When ThSi2-type YSi2 (I41/amd, #141) (-1.5% [100] uniaxial strain) is calculated with DFT-PBEsol (remark: without LO-TO splitting), the top zone-centre optical mode is 446 1/cm.

We ran MACE-MPA-0 (machine-learned potential) on Ag3Cd2BiO6 (C2/m) (-3% biaxial strain in the (010) plane, other dimensions held) (remark: without LO-TO splitting) and found that its top zone-centre optical mode is 566 1/cm.

When ClF (P21/c, #14) is calculated with rVV10 (remark: without LO-TO splitting), the top zone-centre optical mode is 609 1/cm.

When MnPd2Pb (Fm-3m, #225) is calculated with DFT-PBEsol (remark: without LO-TO splitting), the top zone-centre optical mode is 162 1/cm.

As measured, unstrained BeO (bromellite, P63mc) has a highest zone-centre phonon of 1097 cm⁻¹ (Raman). We ran DFT-r2SCAN on wurtzite BeO ([0001], [1-100] shear strain component = +1.8%) (remark: without LO-TO splitting) and found that its top zone-centre optical mode is 891 1/cm.

We ran PET-OMat-S (machine-learned potential) on Zr4SiC2S (P-6m2, #187) (remark: without LO-TO splitting) and found that its top zone-centre optical mode is 552 1/cm.

When CdHgZn2Se4 (P3m1, #156) (at p = 6 GPa) is calculated with DFT-HSE06 (remark: without LO-TO splitting), the top zone-centre optical mode is 253 1/cm.

When Y3Li2Ag (P4/mmm, #123) is calculated with DFT-HSE06 (remark: without LO-TO splitting), the top zone-centre optical mode is 337 1/cm.

We ran DFT-PBEsol on InCu2Sn4 (R-3m, #166) (cell parameters taken from AgCu2Sn4) (remark: without LO-TO splitting) and found that its top zone-centre optical mode is 180 1/cm.

We ran DFT-r2SCAN on TiSnGe2O8 (Imm2) (remark: without LO-TO splitting) and found that its top zone-centre optical mode is 830 1/cm.

When Ca2In4SO7 (R3m, #160) is calculated with DFT-r2SCAN (remark: without LO-TO splitting), the top zone-centre optical mode is 572 1/cm.

We ran MACE-MPA-0 (machine-learned potential) on LaIr3Cu2 (P6/mmm, #191) (remark: without LO-TO splitting) and found that its top zone-centre optical mode is 219 1/cm.

We ran MACE-MPA-0 (machine-learned potential) on LiBaAlSb2 (I-4m2, #119) (remark: without LO-TO splitting) and found that its top zone-centre optical mode is 318 1/cm.

We ran HSE06+D3(BJ) on ZrSn3Te8 (R-3m, #166) (remark: without LO-TO splitting) and found that its top zone-centre optical mode is 211 1/cm.

When Cs3KMoWO8 (P3m1) is calculated with DFT-PBEsol (remark: without LO-TO splitting), the top zone-centre optical mode is 929 1/cm.

We ran HISS on InB2P2Sb (P3m1) (remark: without LO-TO splitting) and found that its top zone-centre optical mode is 742 1/cm.

When Cu2O (Pn-3m) is measured, the highest zone-centre phonon is 605 cm⁻¹ (cuprite, single crystal, infrared reflectance with Kramers-Kronig transformation). We ran DFT (LDA) on Cu2O (Pn-3m) (remark: without LO-TO splitting) and found that its top zone-centre optical mode is 680 1/cm.

We ran DFT-HSE06 on TiHf2 (Cmmm) (remark: without LO-TO splitting) and found that its top zone-centre optical mode is 198 1/cm.

We ran PET-OMat-S (machine-learned potential) on LuSc3In2N6 (P3m1, #156) (remark: without LO-TO splitting) and found that its top zone-centre optical mode is 610 1/cm.

When ZrVI6 (P-31m) (at 4 GPa) is calculated with r2SCAN+D3(BJ) (remark: not the ground state; without LO-TO splitting), the top zone-centre optical mode is 233 1/cm.

When CuAgSn2N2O2 (Pm, #6) (cell parameters taken from CuAgGe2N2O2) is calculated with DFT-r2SCAN (remark: without LO-TO splitting), the top zone-centre optical mode is 802 1/cm.

When BiSBr (Pnma) is measured, the highest zone-centre phonon is 287 cm⁻¹ (at room temperature, by Raman spectroscopy, on crystals). We ran vdW-DF-C09 on BiSBr (P21/m, #11) (remark: without LO-TO splitting) and found that its top zone-centre optical mode is 260 1/cm.

When NbZn2Ga (P4/mmm, #123) is calculated with DFT-HSE06 (remark: without LO-TO splitting), the top zone-centre optical mode is 249 1/cm.

We ran DFT-r2SCAN on YRuCu (Imma) (-1% biaxial strain in the (001) plane) (remark: without LO-TO splitting) and found that its top zone-centre optical mode is 259 1/cm.

We ran DFT-r2SCAN on Na2AuBr (Fm-3m, #225) (remark: without LO-TO splitting) and found that its top zone-centre optical mode is 139 1/cm.

We ran DFT-r2SCAN on In2GaP3 (R3) (remark: without LO-TO splitting) and found that its top zone-centre optical mode is 357 1/cm.

We ran PET-OMat-S (machine-learned potential) on Zr2TiCu2In3 (Amm2) (remark: without LO-TO splitting) and found that its top zone-centre optical mode is 213 1/cm.

When B5AlN4As2 (P3m1, #156) is calculated with DFT-r2SCAN (remark: without LO-TO splitting), the top zone-centre optical mode is 1083 1/cm.

We ran DFT-r2SCAN on LaAu4In (F-43m, #216) (remark: without LO-TO splitting) and found that its top zone-centre optical mode is 186 1/cm.

When Ti7VC4 (R3m, #160) is calculated with DFT-PBEsol (remark: without LO-TO splitting), the top zone-centre optical mode is 739 1/cm.

We ran DFT-PBEsol on Mg2ZnN2 (I4/mmm, #139) (remark: without LO-TO splitting) and found that its top zone-centre optical mode is 722 1/cm.

When MgSiPBi (I212121, #24) is calculated with DFT-r2SCAN (remark: without LO-TO splitting), the top zone-centre optical mode is 418 1/cm.